Simulation summary

formula & system & theory & average volume per atom [Å³ per atom] & experiment \\
\hline
M'-type GdTaO4 & ε_biax = -1% in the (001) plane & r2SCAN0 & 12.3 & unstrained GdTaO4 (P2/c): volume = 12.61 Å³/atom (diffraction) \\